Mg2Ir5AlB2 [P4/mbm], holes; r2SCAN + spin-orbit coupling (remark: The undoped crystal's own electrons and holes change the coefficient by 10 μV/K or more up to 10²¹ per cm³ at 300 K, up to 10²¹ at 600 K and up to 10²¹ at 900 K, and the second set's often at heavier doping and lower temperature too. Those values hang on the overlap, and on giving electrons and holes the same relaxation time. r2SCAN can close a real gap); thermopower at 300 K for a doping level of 1e+18 cm⁻³ 6 uV/K; thermopower at 300 K for a doping level of 1e+19 cm⁻³ 6 uV/K; thermopower at 300 K for a doping level of 1e+21 cm⁻³ 5 uV/K
AuBi$_{2}$Se$_{2}$ [P2$_{1}$/m], 197Au Mössbauer resonance; r2SCAN+rVV10; Au quadrupole splitting 1.48 mm/s; electric field gradient V$_{zz}$ at Au 13.8 ×10²¹ V/m²; asymmetry parameter of the electric field gradient at Au 0.26
Sc2CoIn [P4/mmm]; r2SCAN + spin-orbit coupling; magnetocrystalline anisotropy constant -0.13 MJ/m³; anisotropy energy E$_{ani}$ -0.062 meV per magnetic atom
Ba3SrSi2 [Pmc21], holes; r2SCAN + spin-orbit coupling (remark: The undoped crystal's own electrons and holes change the coefficient by 10 μV/K or more up to 10¹⁹ per cm³ at 600 K and up to 10²⁰ at 900 K, and the second set's often at heavier doping and lower temperature too. Those values, of which some even have their sign reversed, hang on the gap, and on giving electrons and holes the same relaxation time. r2SCAN usually makes a gap too narrow. HSE06 gives these bands a gap of 0.60 eV); (S²σ/τ)_max at T = 300 K subject to abs(S) ≥ 100 μV/K 6.2 ×10¹⁰ W/(m K² s)
delafossite AlAgO$_{2}$ [R$\bar{3}$m], Fe atom occupying an Al lattice site (FeAl), atomic chemical potentials pinned by the products of host decomposition; r2SCAN with HSE06 band edges; formation energy at the VBM for charge state +2 -0.06 eV; formation energy at the VBM for charge state +1 -0.55 eV; formation energy at the VBM for charge state 0 0.40 eV
ReP$_{3}$ [Pnma]; HSE06 + spin-orbit coupling; undoped electrical conductivity over relaxation time at 300 K 0.00060 ×10¹⁸ per Ω m s; undoped electrical conductivity over relaxation time at 600 K 0.073 ×10¹⁸ per Ω m s; undoped electrical conductivity over relaxation time at 900 K 0.51 ×10¹⁸ per Ω m s
CaO$_{3}$ [Aea2], temp. 300 K; r²SCAN; single-grain lattice thermal conductivity κ$_{l}$ (a axis, 100 nm grain) 3.3 W/(m K); lattice thermal conductivity along the b axis within a single 100 nm grain 3.5 W/(m K); lattice thermal conductivity along the c axis within a single 100 nm grain 2.8 W/(m K)
Zn$_{3}$Au$_{4}$Cu [I4/mmm]; r²SCAN; Au quadrupolar coupling constant C$_{Q}$ (absolute value) 68.3 MHz; highest NQR transition frequency for Au 35.5 MHz
IrRh$_{2}$Y$_{5}$ [Pbam]; r²SCAN; electric field gradient V$_{zz}$ at Ir -25.8 ×10²¹ V/m²; asymmetry parameter of the electric field gradient at Ir 0.98; Ir quadrupolar coupling constant C$_{Q}$ (absolute value) 508 MHz; highest NQR transition frequency for Ir 292 MHz
Al$_{5}$AuPtLa [Imm2]; r²SCAN; electric field gradient V$_{zz}$ at Au -2.81 ×10²¹ V/m²; asymmetry parameter of the electric field gradient at Au 0.18; Au quadrupolar coupling constant C$_{Q}$ (absolute value) 37.2 MHz; highest NQR transition frequency for Au 18.7 MHz
LiAsSe2 [Cc], interstitial As; HSE06; (+1/+3) level relative to the valence band maximum 0.64 eV; (+1/+3) level's depth below the conduction band minimum 0.64 eV
Pb(OH)Br [Pnma]; r²SCAN; polaronic electron mass 2.4 m_e
IrYP [P6$_{3}$/mmc], 193Ir Mössbauer resonance; r²SCAN; Ir quadrupole splitting 2.73 mm/s; electric field gradient V$_{zz}$ at Ir 17.7 ×10²¹ V/m²; asymmetry parameter of the electric field gradient at Ir 0.00
Sr2CuZn2P3 [P63/mmc], electrons; r2SCAN + spin-orbit coupling (remark: The undoped crystal's own electrons and holes change the coefficient by 10 μV/K or more up to 10¹⁹ per cm³ at 600 K and up to 10²⁰ at 900 K, and the second set's often at heavier doping and lower temperature too. Those values, of which some even have their sign reversed, hang on the gap, and on giving electrons and holes the same relaxation time. r2SCAN usually makes a gap too narrow. HSE06 gives these bands a gap of 0.81 eV); highest power factor normalised by the relaxation time at 300 K 20 ×10¹⁰ W/(m K² s); highest power factor normalised by the relaxation time at 600 K 55 ×10¹⁰ W/(m K² s); highest power factor normalised by the relaxation time at 900 K 89 ×10¹⁰ W/(m K² s)
Cmcm CaPtO3(001) on R-3m RbTmO2(0001); r2SCAN+rVV10; work of separation 1.05 J m-2; interfacial dipole 3.21 eV
Ag$_{2}$PtIrBa$_{6}$ [R3]; r²SCAN; electric field gradient V$_{zz}$ at Ir -1.52 ×10²¹ V/m²; asymmetry parameter of the electric field gradient at Ir 0.00; Ir quadrupolar coupling constant C$_{Q}$ (absolute value) 30.1 MHz; highest NQR transition frequency for Ir 15.0 MHz; electric field gradient V$_{zz}$ at Pt -1.76 ×10²¹ V/m²; asymmetry parameter of the electric field gradient at Pt 0.00
IrSnCaO$_{6}$ [P$\bar{3}$1c]; r²SCAN; size of the spin moment per iridium atom with spin-orbit interaction included 1.04 μB; size of the spin moment per oxygen atom with spin-orbit interaction included 0.16 μB
In$_{2}$VTi [P4/mmm]; r2SCAN + spin-orbit coupling; orbital moment of Ti for c-axis magnetisation -0.023 μB; orbital contribution to the Ti magnetic moment with spins oriented along the a axis -0.033 μB
Zn$_{3}$AuRhNiZr$_{3}$ [P$\bar{6}$]; r²SCAN; electric field gradient V$_{zz}$ at Au 18.0 ×10²¹ V/m²; asymmetry parameter of the electric field gradient at Au 0.00
AlAgTe$_{2}$ [Pmn2$_{1}$]; GW (G₀W₀@r2SCAN); calculated min. direct gap 1.06 eV; calculated band gap including spin-orbit coupling 0.97 eV; calculated spin-orbit-corrected direct band-gap energy 1.02 eV [measured: AlAgTe2 (chalcopyrite, I-42d): band gap = 2.35 eV; AlAgTe2 (I-42d): band gap = 2.27 eV (300 K, room-temperature measurement quoted from Tell et al.)]
SmCd2 [P6/mmm]; r²SCAN; formation energy -0.40 eV per atom
NiCrTi$_{2}$ [P4/mmm]; r²SCAN; mean spins by Hirshfeld partitioning (Cr) 1.48 μB
Fe$_{2}$K$_{3}$H$_{9}$ [P6$_{3}$/mmc]; r2SCAN shifted to the HSE06 gap; n$_{o}$(589 nm) 1.67; RI at 589 nm (along c) 2.24
VCoRhGa [F-43m]; r²SCAN; θ$_{CW}$ 133 K; spin-wave stiffness 412 meV Å²; exchange stiffness constant 6.4 pJ/m
Sr$_{2}$Co$_{0.5}$Ca$_{0.5}$WO$_{6}$ [P$\bar{1}$], configurationally random alloy; r2SCAN+U; alloy mixing energy E$_{mix}$ 6.3 meV atom⁻¹; mixing enthalpy interaction parameter 0.252 eV per shared site; total spin moment per atom 0.00 μB/atom
WSr$_{3}$O$_{6}$ [R$\bar{3}$], Nb atom occupying a W lattice site (NbW), Wyckoff site 3b, x = 0, y = 0, z = 0.5, growth conditions minimizing the defect formation energy; r2SCAN with HSE06 band edges; defect formation energy E^f for a mid-gap Fermi level 0.11 eV
Ga$_{4}$Au$_{2}$Pd [C2/m]; r²SCAN; electric field gradient V$_{zz}$ at Au -19.6 ×10²¹ V/m²; asymmetry parameter of the electric field gradient at Au 0.97
Os$_{3}$MgB$_{4}$ [Cmcm], holes in the valence band; HSE06 + spin-orbit coupling; thermopower at 600 K for a doping level of 1e+18 cm⁻³ -2 uV/K; thermopower at 600 K for a doping level of 1e+19 cm⁻³ -2 uV/K; thermopower at 600 K for a doping level of 1e+20 cm⁻³ -2 uV/K; thermopower at 600 K for a doping level of 1e+21 cm⁻³ -8 uV/K
Zn0.25Cu0.75WO4 [P2/c], random alloy; r²SCAN (remark: The cell didn't keep the structure that is given, since the atoms of one kind of site moved 0.11 Å together and it was strained by 6%, so its values are those of a distorted form); total spin moment per atom 0.00 μB/atom; volume in excess of the Vegard's law prediction 0.6 %
AuCu$_{5}$ [Amm2]; r²SCAN; electric field gradient V$_{zz}$ at Au -10.2 ×10²¹ V/m²; asymmetry parameter of the electric field gradient at Au 0.00; Au quadrupolar coupling constant C$_{Q}$ (absolute value) 135 MHz; highest NQR transition frequency for Au 67.4 MHz
Rb2K2HgSb2 [R-3m]; r2SCAN+rVV10; electric field gradient V$_{zz}$ at Hg -65.9 ×10²¹ V/m²; asymmetry parameter of the electric field gradient at Hg 0.00; Hg quadrupolar coupling constant C$_{Q}$ (absolute value) 617 MHz; highest NQR transition frequency for Hg 308 MHz
Pt$_{5}$Ni [P$\bar{6}$2m]; r2SCAN + spin-orbit coupling; orbital moment of Ni for c-axis magnetisation 0.006 μB; orbital contribution to the Ni magnetic moment with spins oriented along the a axis 0.022 μB